At the PBE0@PBE level, ordered Sn₀.₅Si₀.₅O₂ (space group Cmmm, no. 65) shows a calculated band gap of 4.40 eV.
At the DFT (r2SCAN) level, a neutral O interstitial in Rb2PtI6 (space group Fm-3m) (36-atom cell) (remark: doubtful: the moment doesn't fit the electron count, so bands are partly filled on this k-mesh) shows a net spin moment of the cell of 1.83 μB and a largest spin moment on one atom of 1.156 μB.
According to DFT (PBEsol), orthorhombic RhGe has a formation energy of -0.59 eV/atom. In the lab, RhGe (Pnma) shows a formation enthalpy of -113.8 kJ/mol (direct synthesis calorimetry).
According to DFT (PBE), the AgAl(112̄0) surface (space group P6̄m2, no. 187) (4.5 Å thick) has a surface energy of 0.97 J/m2.
At the WC level, Liᵢ[0] in GeSSe (space group C2, no. 5) (36-atom cell, μ_i = μ_i(pure element)) (remark: doubtful: it includes the strain energy of another functional's geometry) shows a formation energy of -1.23 eV.
At the DFT-LDA level, the CuSe₂(001) surface (space group Pa3̄, no. 205) (12.1 Å thick) shows a work function of 5.13 eV.
At the PBE+D4 level, an isolated sheet of Bi₃SbTe₆ (space group Cm, no. 8) (3 ML) (remark: doubtful) shows an ionization potential of 4.87 eV.
According to HSE06@PBE, 2H-AuAlO₂ has a calculated smallest direct gap of 2.556 eV.
According to DFT (PBEsol), Hf₄N₃ (space group I4/mmm, no. 139) has a volume of 12.9 Å³/atom.
At the vdW-DF2 level, ordered CaZn₀.₅Cd₀.₅O₂ (space group P4̄2m, no. 111) shows an electron effective mass of 0.30 m_e.
According to DFT (PBEsol), the CsRb₃IrCuC₄(112̄0) surface (space group P3m1, no. 156) (10.9 Å thick) has an electron affinity of 1.27 eV.
At the DFT-LDA level, the PtAs(112̄0) surface (space group P6₃/mmc, no. 194) (7.8 Å thick) (remark: doubtful: it includes the strain energy of another functional's geometry) shows a surface energy of 0.77 J/m2.
According to DFT-LDA, the V₂MnCoSb₂(112̄0) surface (space group R3m, no. 160) (6.2 Å thick) (remark: doubtful: it includes the strain energy of another functional's geometry) has a surface energy of 2.26 J/m2.
According to DFT (PBEsol), a neutral Al vacancy in InAlN2 (space group P3m1) (36-atom cell) (remark: doubtful: the moment doesn't fit the electron count, so bands are partly filled on this k-mesh) has a net spin moment of the cell of 2.871 μB and a largest spin moment on one atom of 0.424 μB.
At the PBE+D3(BJ) level, a sheet of MoSTe (space group P63mc) (4 layers) shows a calculated band gap of 0.00 eV.
At the PBE+D3(BJ) level, clinocervantite (SbO₂) shows a calculated smallest direct gap of 2.211 eV. Experimentally, SbO2 (Pna21) has a band gap of 3.26 eV (powder, UV-vis absorption at room temperature).